- ZrSn3S8, sheet: r2SCAN meta-GGA VBM depth below vacuum 6.97 eV
- wurtzite BSb: r2SCAN meta-GGA (remark: doubtful: it includes the strain energy of another functional's geometry) E_f 0.30 eV per atom
- In2CO (P3m1): DFT (PBEsol) atomic volume 16.3 A^3/atom
- TiSiC2 (R3m): DFT (PBE) atomic volume 11.8 A^3/atom
- GeZrO4 (Pmn21): DFT (PBEsol) atomic volume 11.1 A^3/atom [measured: GeZrO4 (I41/a): volume 10.41 Å³/atom (diffraction)]
- ordered PdGe0.5Si0.5 (P21/m): MACE-MPA-0 (machine-learned potential) atomic volume 15.5 A^3/atom
- VSnSe4, freestanding sheet, +1% uniaxial strain along a shortest lattice vector: DFT (PBEsol) a-axis length 3.499 angstrom, b-axis lattice constant 6.566 angstrom, mean nearest-neighbour (NN) spacing 2.524 angstrom, vertical height h between the lowest and highest atoms 3.111 angstrom, shortest Se–X distance (X in the first shell) 2.470 angstrom, longest center-to-vertex distance in the Se coordination polyhedron 2.718 angstrom
- MgCd2HgSe4 (Pmm2), -1.5% uniaxial strain along [010]: GLLB-SC effective mass of electrons 0.11 mₑ
- La2ScAl3O9 (P-3m1): DFT (PBE) atomic volume 10.6 A^3/atom
- GaIn2P3 (I-4m2): DFT (PBEsol) E_f -0.24 eV per atom
- alpha-SnSe (Pnma), +1.5% uniaxial strain along [100]: HSE06 hybrid DFT (remark: doubtful: the k-points may have missed a band edge, or a crossing of bands) calculated smallest direct gap 1.290 eV [measured: unstrained SnSe (orthorhombic, Pnma): smallest direct gap 1.2 eV (300 K)]
- hexagonal La2O2S (P-3m1), +2.4% biaxial strain in the (11-20) plane: DFT (PBEsol) strain along the (11-20) plane normal -2.024 %
- KNaFeF4 (I4mm), at 12 GPa: vdW-DF2 magnetic moment 0.00 μ_B/atom
- Pb2ZnS3 (P3m1): GW (G₀W₀@LDA) calculated bandgap energy 1.66 eV
- ordered SnS1.75Se0.25 (R3m): DFT (PBE) effective mass of electrons 0.43 mₑ
- Na4NCl (P-6m2): MACE-MPA-0 (machine-learned potential) (remark: doubtful: it includes the strain energy of another functional's geometry) E_f -0.34 eV per atom
- Ge2In2S5, freestanding sheet: HSE06 hybrid DFT conduction band minimum below the vacuum level 5.04 eV
- MoSeTe (P-6m2): PBE+D3(BJ) a-axis length 3.384 angstrom, lattice parameter c 13.21 angstrom, crystal density 7.666 g cm⁻³, mean nearest-neighbour (NN) spacing 2.625 angstrom
- Cs2CdS2O6 (R-3m): PBE+D3(BJ) effective mass of electrons 0.58 mₑ
- La2FeAlO6 (P4/mmm): SCAN magnetic moment 0.45 μ_B/atom
- ordered SrAgAs0.5Sb0.5 (P-6m2): DFT (PBEsol) E_f -0.78 eV per atom
- ordered ZnSe0.4Te0.6 (R3m), +2% biaxial strain in the (10-10) plane, other dimensions held: Stillinger-Weber (force field) E(ε) − E(0) 9.575 meV atom⁻¹, average in-plane stress (tensile positive) 2.825 GPa
- ordered Zn0.5Hg0.5Se0.5Te0.5 (R3m), -3% biaxial strain in the (10-10) plane: PET-MAD-S 1.6 (machine-learned potential) atomic volume 28.1 A^3/atom
- WZrGe2Si2 (Amm2): PET-OMAD-S (machine-learned potential) lowest zone-center optical phonon frequency (negative if imaginary) 75.89 cm^-1